Simulation summary

ordered W0.5Mo0.5GeSi (Amm2) (+0.5% biaxial strain in the (001) plane) was studied in GGA-PBE, where its calculated band gap equals 0.00 eV.

ZnSiPBi (R3m) was studied in r²SCAN, where its calculated band gap equals 0.00 eV.

Within PBE0, ordered AlP0.5As0.5 (P3m1) is found to have a calculated band gap of 3.10 eV.

ordered Ta1.5Nb0.5O5 (Pmm2) (+3% uniaxial strain along [001]) was studied in GGA-PBE, where its calculated band gap equals 1.89 eV.

γ-AgI was studied in PBE+D3(BJ), where its calculated band gap equals 1.34 eV. In experiments on it, the band gap is 2.91 eV.

Co2CuAl5 (Pm) was studied in GGA-PBE, where its calculated band gap equals 0.00 eV.

Ga2AlAs3 (P3m1) was studied in HSE06@PBE, where its calculated band gap equals 1.73 eV.

Within GGA-PBE, α′-Ag3In (Pm-3m) (+3% uniaxial strain along [001], other dimensions held) is found to have a calculated band gap of 0.00 eV.

Within GGA-PBEsol, ordered In0.75Ga0.25P (R3m) is found to have a calculated band gap of 0.49 eV. Measurements on In0.75Ga0.25P (P63mc) find a band gap of 1.6 eV (nanostructure, 10 K, photoluminescence assigned to band-to-band emission).

Cs4MnNi3F12 (R-3m) was studied in PBEsol+U, where its calculated band gap equals 3.60 eV.

Within HSE06@PBE, Ba3BPO7 (P63mc) (+1.5% uniaxial strain along [0001]) is found to have a calculated band gap of 5.08 eV.

Na2SO4-V (+4.5% biaxial strain in the (001) plane, other dimensions held) was studied in WC, where its calculated band gap equals 4.67 eV.